Calculated properties

Task: estimate the r2SCAN meta-GGA result for ordered Ba0.5Sr0.5F (space group C2/m).
Answer: density of states within about 0.4 eV of the Fermi level 0.327 states/eV per atom

Task: estimate the DFT (PBEsol) result for body-centered cubic Au.
Answer: density of states within about 0.4 eV of the Fermi level 0.279 states/eV per atom, Drude plasma energy (mean over directions) 9.205 eV and resistivity times mean free path, ρλ (mean over directions) 8.193 10⁻¹⁶ Ω m²
Measurements on Au (Fm-3m) find a plasma energy of 8.89 eV (Drude fit to optical data).

Task: estimate the WC result for TaNb2Mo2Rh (space group I4mm).
Answer: density of states within about 0.4 eV of the Fermi level 0.714 states/eV per atom

Q: What does SCAN+rVV10 give for V6Mo3MnCr2 (space group Cmmm) (+1.2% uniaxial strain along [010])?
A: The density of states within about 0.4 eV of the Fermi level is 0.753 states/eV per atom.

Task: estimate the TM result for CoAl (space group R-3m).
Answer: density of states within about 0.4 eV of the Fermi level 0.472 states/eV per atom

Q: What does DFT-LDA give for GaAl5N5Sb (space group P3m1)?
A: The density of states within about 0.4 eV of the Fermi level is 0.093 states/eV per atom.

Q: What does DFT (PBEsol) give for TiTa5C6 (space group P-3m1)?
A: The density of states within about 0.4 eV of the Fermi level is 0.307 states/eV per atom, the shear modulus (Hill average) is 219.4 GPa, the Young's modulus (Hill average) is 538.5 GPa, the elastic constant C11 is 609.4 GPa, the elastic constant C12 is 171.1 GPa and the elastic constant C13 is 209.3 GPa.
In experiments on TiTa5C6 (alloy, Fm-3m), the Young's modulus is 544 GPa.

Task: estimate the DFT (PBEsol) result for W2Ti4C5Si (space group P3m1) (on the lattice of W2Mo4C5Si).
Answer: density of states within about 0.4 eV of the Fermi level 0.538 states/eV per atom

Q: What does DFT (PBEsol) give for W5RuN6 (space group P-6m2)?
A: The density of states within about 0.4 eV of the Fermi level is 0.543 states/eV per atom.

Q: What does optB86b-vdW give for Ni3AgAu2In6 (space group R-3)?
A: The density of states within about 0.4 eV of the Fermi level is 0.467 states/eV per atom.

Task: estimate the r2SCAN meta-GGA result for Cd5HgS4Se2 (space group P-3m1) (remark: doubtful).
Answer: density of states within about 0.4 eV of the Fermi level 0.185 states/eV per atom

Task: estimate the DFT (PBEsol) result for Nb6Mo2WPt3 (space group Immm) (remark: doubtful: the cells may differ in a second way, such as a distortion that only some of them made, so their differences needn't come from the stated change).
Answer: density of states within about 0.4 eV of the Fermi level 1.021 states/eV per atom and highest zone-centre vibration of the computed cell 227.3 cm⁻¹